Simulation summary

Q: What does LAK give for a neutral Pb vacancy (site 1 of 2) in LiAlPb2O6 [R3] (40-atom cell)?
A: The total spin moment ms of the cell is 4 μ_B and the maximum local spin moment is 0.669 μ_B.

Task: estimate the DFT-HSE06 result for a (112̄0)-oriented MgAs₂O₆ surface [P3̄1m] (4.8 Å thick).
Answer: EA 4.96 eV

Q: What does vdW-DF2 give for BNbO4 [F-43m]?
A: The theoretical direct band gap is 4.352 eV.

Q: What does HISS give for Y₄SeS₂ [R3̄m]?
A: The near-Fermi-level density of states (DOS, window half-width ≈ 0.4 eV) is 0.414 states/eV per atom.

Task: estimate the r²SCAN+D3(BJ) result for YCuBi₂ [P4/nmm] (remark: doubtful).
Answer: near-Fermi-level density of states (DOS, window half-width ≈ 0.2 eV) 0.309 states/eV per atom

Task: estimate the DFT (LDA) result for the (110) surface of LaYAg2 [Fm-3m] (5.2 Å film).
Answer: near-Fermi-level density of states (DOS, window half-width ≈ 0.2 eV) 1.501 states/eV per atom

Task: estimate the PET-OMAD-S (machine-learned potential) result for a neutral Ga-on-Cu antisite (site 2 of 5) in Cu14InGa [P4/mmm] (32-atom cell, from the pure elements).
Answer: E_f -0.47 eV

Task: estimate the r²SCAN+rVV10 result for Au_{Ru} in CaRu₂Zn₂B [P4/mmm] (sublattice concentration 1/8).
Answer: near-Fermi-level density of states (DOS, window half-width ≈ 0.4 eV) 0.466 states/eV per atom

Experiment gives HfO2 (phase not stated) an electron affinity of 2.5 eV.
Task: estimate the mBEEF result for the (100) surface of monoclinic HfO2 [P21/c] (10.0 Å film).
Answer: EA 3.57 eV

Q: What does DFT-r2SCAN give for Lu substituting for Y in Y3Rh2NiIn3 [P31m] (1 in 9)?
A: The unit-cell parameter a is 7.503 Å, the unit-cell parameter c is 3.792 Å, the average distance from the dopant site to its 11 nearest neighbors is 3.103 Å and the volume change per atom is -0.511 %.

Q: What does r²SCAN+rVV10 give for a (100)-oriented FeCu₈ surface [I4/mmm] (7.6 Å thick) (remark: not the ground state)?
A: The net magnetic moment μ is 0.36 μB/atom.

In experiments on undoped ScVO4 (I41/amd), the optical gap is 3.49 eV (77 K, lowest band of the luminescence excitation spectrum).
Task: estimate the DFT-PBEsol result for Pd substituting for V in scheelite-type ScVO4 [I41/a] (1 in 4).
Answer: theoretical largest spacing between adjacent energy levels near the Fermi level 1.263 eV and theoretical HOMO-LUMO gap 0.000 eV

Task: estimate the optB88-vdW result for ScNiGa₂ [Cmcm] (remark: doubtful: it includes the strain energy of another functional's geometry).
Answer: E_f -0.64 eV per atom

Task: estimate the PET-OMat-S (machine-learned potential) result for RuCd₆ [Fm3̄m].
Answer: Poisson's ratio (Voigt–Reuss–Hill average) 0.318, aggregate compressional wave velocity VP 3.689 km s⁻¹, transverse wave speed cT in a polycrystalline solid 1.907 km s⁻¹ and elastic Debye temperature θD 229.4 K

Task: estimate the DFT-PBEsol result for v_{Au}⁰ in Nb₃Au [Pm3̄n] (in the gold-rich limit, using a cell of 32 atoms).
Answer: E_f 3.75 eV

Q: What does optB86b-vdW give for La_{Sr} in SrPt₂Zn₃ [P6/mmm] (sublattice concentration 1/6) (remark: doubtful: it includes the strain energy of another functional's geometry)?
A: The ΔE_sub is -0.53 eV.